Simulation summary

Within r2SCAN+rVV10, GeTeTh (space group I4/mmm, #139) is found to have a bulk modulus of 82 GPa.
Within r2SCAN meta-GGA, Mn2O6Sc (space group P-31m, #162) is found to have a bulk modulus of 192 GPa.
BiIn2 (space group P63/mmc, #194) was studied in DFT-LDA, where its bulk modulus equals 48 GPa.
Within r2SCAN meta-GGA, tetrarooseveltite (bismuth orthoarsenate) is found to have a bulk modulus of 143 GPa.
Within r2SCAN meta-GGA, Na2AlRhO4 (space group C2/m) is found to have a bulk modulus of 142 GPa.
Within r2SCAN meta-GGA, NiMn2Te4 (space group Fd-3m) is found to have a bulk modulus of 52 GPa.
PbBiO2I (space group I4mm) was studied in r2SCAN meta-GGA, where its bulk modulus equals 47 GPa. Measurements on PbBiO2I (tetragonal Sillen X, I4/mmm) find a bulk modulus of 43 GPa (powder, 300 K, high-pressure synchrotron XRD).
Within r2SCAN+rVV10, AgAlMg2S4 (space group I-42m, #121) is found to have a bulk modulus of 66 GPa.
LaPtSi2 (space group Cmcm) was studied in r2SCAN meta-GGA, where its bulk modulus equals 124 GPa.
Er2In2NiSn4 (space group Cmmm, #65) was studied in r2SCAN+rVV10, where its bulk modulus equals 73 GPa.
Within r2SCAN meta-GGA, Sc2BiO (space group P4/nmm) is found to have a bulk modulus of 94 GPa.
Ru2Sn2Zn3 (space group Pnma, #62) was studied in r2SCAN+rVV10, where its bulk modulus equals 135 GPa.
BiNaTe2 (space group R-3m, #166) was studied in r2SCAN meta-GGA, where its bulk modulus equals 30 GPa.
Within r2SCAN meta-GGA, In3N2Sc7 (space group Cmmm, #65) is found to have a bulk modulus of 97 GPa.
Cd3Cu2O16P4 (space group P1, #1) was studied in r2SCAN+U, where its bulk modulus equals 58 GPa.
BaGa2GeSe6 (BGGSe) (space group P1, #1) was studied in r2SCAN meta-GGA, where its bulk modulus equals 29 GPa.
Sb8Te3 (space group R-3m, #166) was studied in r2SCAN+rVV10, where its bulk modulus equals 36 GPa.
Within r2SCAN+rVV10, Ca4YTe5 (space group I4/mmm) is found to have a bulk modulus of 47 GPa.
Within r2SCAN+rVV10, Al2Mg3S6 (space group R3, #146) is found to have a bulk modulus of 44 GPa.
CoRuSc (space group Imma, #74) was studied in r2SCAN meta-GGA, where its bulk modulus equals 158 GPa.
Within r2SCAN meta-GGA, Y2HfO5 (space group Pnma) is found to have a bulk modulus of 191 GPa.
CoV (space group Pm-3m, #221) was studied in r2SCAN meta-GGA, where its bulk modulus equals 211 GPa.
Mn3Pd7 (space group C2/m, #12) was studied in r2SCAN meta-GGA, where its bulk modulus equals 157 GPa.
Within r2SCAN+rVV10, HfNiBi (space group F-43m) is found to have a bulk modulus of 121 GPa.